orthorhombic Co$_5$Ni (Cmmm) | LDA | total magnetic moment per atom: 1.42 μ_B/atom
ScCr2AlO6 (R3) | rigid-ion Morse (force field) | Hill-averaged shear modulus G$_H$: 113.8 GPa | Young's modulus E in the Hill approximation: 294.9 GPa | elastic stiffness c11: 401.2 GPa | elastic stiffness c12: 169.7 GPa | elastic stiffness c13: 162.3 GPa | elastic stiffness c33: 371.6 GPa
tetragonal NbMn$_4$Mo$_5$ (P4/mmm) | r2SCAN (remark: doubtful) | formation enthalpy: 0.17 eV atom⁻¹
Mn2AlB2 MAB phase (Cmmm), -2% uniaxial strain along [001] | PBEsol | average volume per atom: 8.7 Å3/atom; vs measured: unstrained Mn2AlB2 (Cmmm): volume = 9.35 Å³/atom (diffraction)
LiHfRhSn (F-43m) | r2SCAN | average volume per atom: 16.5 Å3/atom
trigonal Ni$_8$AuCuSn$_2$ (P3m1) | TM (remark: doubtful: it includes the strain energy of another functional's geometry) | formation enthalpy: -0.10 eV atom⁻¹
Be8Ta3Ti (Fmmm) | HSE06 (remark: without LO-TO splitting) | highest optical phonon frequency at Γ: 726 1/cm
tetragonal FeCo$_5$Ga$_2$ (I4/mmm), +2% uniaxial strain along [100] | LDA (VWN) | density of states within about 0.2 eV of the Fermi energy: 1.043 states/eV per atom | spin polarization P close to the Fermi level: -59.34 % | highest spin moment of any atom: 2.665 μB
tetragonal Co$_2$PtNi$_2$Al$_5$ (I4mm) | MACE-MPA-0 (machine-learned potential) | transverse sound velocity v$_t$ of the polycrystalline aggregate: 3.022 km s⁻¹ | θ$_D$^el: 436.0 K
cubic YbB$_{12}$ (Fm$\bar{3}$m), on the lattice of PuB12 | HSE06 | calculated VBM–CBM gap: 0.00 eV; vs measured: unstrained YbB12 (cubic dodecaboride, Fm-3m): band gap = 0.01 eV (single crystal, Arrhenius fit of electrical resistivity)
tetragonal Sr$_3$In$_2$O$_6$ (I4/mmm), +1.5% biaxial strain in the (001) plane, other dimensions held | HSE06 | calculated minimum direct band gap: 2.855 eV
trigonal Mg$_2$Hg$_6$S$_5$Se$_3$ (P3m1) | PET-OMat-S+D3(BJ) (machine-learned potential) | formation enthalpy: -0.47 eV atom⁻¹